Simulation summary

In experiments on InAs (F-43m), the volume is 27.79 Å³/atom (diffraction). At the r²SCAN+rVV10 level, cubic indium(III) arsenide in F-43m, cubic shows a cell volume per atom of 28.1 Å^3/atom.